Simulation summary

At the HSE12s level, AlMn2CrB4 (space group Pmmm) shows a cell volume per atom of 8.1 Å^3/atom.
According to GFN1-xTB (tight binding), ZrSe3 (space group P21/m) has a cell volume per atom of 22.0 Å^3/atom. Experiment gives it a volume of 23.74 Å³/atom (diffraction).
At the DFT-PBEsol level, AlV4CuTe8 (space group P-42m) shows a theoretical density of 5.375 g/cm3, an average nearest-neighbour interatomic distance of 2.591 angstrom, a length of lattice vector a of 5.876 angstrom, a c of 11.77 angstrom and an average nearest-neighbor distance at the 4-coordinate V site of 2.603 angstrom.
At the DSH level, Ga2Te5 (space group I4/m) (+2% [100] uniaxial strain) shows a calculated Eg (direct) of 1.841 eV. As measured, Ga2Te5 (I4/m) has a smallest direct gap of 1.36 eV (film, optical absorption corrected for scattering).
According to DFT (r2SCAN), Al2Co4MnCr (space group P4/mmm) has a frequency of the lowest Γ-point optical mode (negative values denote imaginary frequencies) of 173.4 cm-1.
At the WC level, Bi4IrCo3Ti4 (space group P-43m) shows a calculated Eg (direct) of 0.679 eV.
According to DFT-PBEsol, Zn7HgS6Se2 (space group P3m1) has a median optical transition energy of 5.614 eV and a hole effective mass mh* harmonically averaged over directions of 0.500 m₀.
According to DFT-PBEsol, CoNbTa2Zr2 (space group C2/m) has a cell volume per atom of 18.1 Å^3/atom.